First-principles data

Formula; Space group; Method; Remark; Volume [Å³/atom]; measured
ordered Mg0.5Cd0.5Sn0.5Ge0.5O3; R3; PBEsol; -; 11.4; -
Ni3PtPd2Au2; Fmm2; EAM (force field); -; 14.0; -
InGaNAs; P3m1; PET-MAD-S 1.6 (machine-learned potential); -; 19.0; -
ordered NiGe0.5Si0.5; Pmn21; MACE-MPA-0 (machine-learned potential); -; 12.8; -
CoNi2Si3Ge3; Imm2; PBE; -; 14.4; -
TaNbO5; Cm; PBE; -; 18.3; -
Na4Ta3SbO12; P-1; SevenNet-0 (machine-learned potential); -; 12.0; -
α-WO3; P4/ncc; PET-OMat-S (machine-learned potential); doubtful; 14.3; volume 13.74 Å³/atom (diffraction)
GaSnTe2; P4/mmm; PET-MAD-S 1.6 (machine-learned potential); -; 29.3; -
h-TiAl2; -; PBEsol; -; 15.6; volume 16.09 Å³/atom (diffraction)
B2 MgAu; -; EAM (force field); -; 19.1; volume 17.31 Å³/atom (diffraction)
SnGeS2; Cm; PBE; -; 23.1; -
hexagonal Pd2As; -; PBEsol; -; 15.2; Pd2As (Cmc21): volume 14.98 Å³/atom (diffraction)
ZrTiSi2O8; P1; PBE; -; 21.9; -
C11b WSi2; -; PBE; -; 13.7; volume 13.48 Å³/atom (diffraction)
HfPtS4; C2/m; r2SCAN+D3(BJ); -; 20.7; -
Cd4TeSe3; P63mc; PET-OMat-S (machine-learned potential); -; 31.4; -
YLuO3; P3m1; MACE-MPA-0 (machine-learned potential); -; 13.3; -
In2Al5PAs6; Cm; optB88-vdW; -; 24.7; -
ordered RuGe0.5Si0.5; P21; PBEsol; -; 13.5; -
WMo; Cmmm; PET-MAD-S 1.6 (machine-learned potential); -; 15.9; -
ordered Sc0.25Ga0.5Al0.25N; Cm; PBE; -; 9.9; -
CaCrO4; I41/amd; PET-OMAD-S (machine-learned potential); -; 13.5; volume 13.89 Å³/atom (diffraction)
ordered SrZr0.5Ti0.5O3; Fm-3m; PBEsol; -; 12.9; -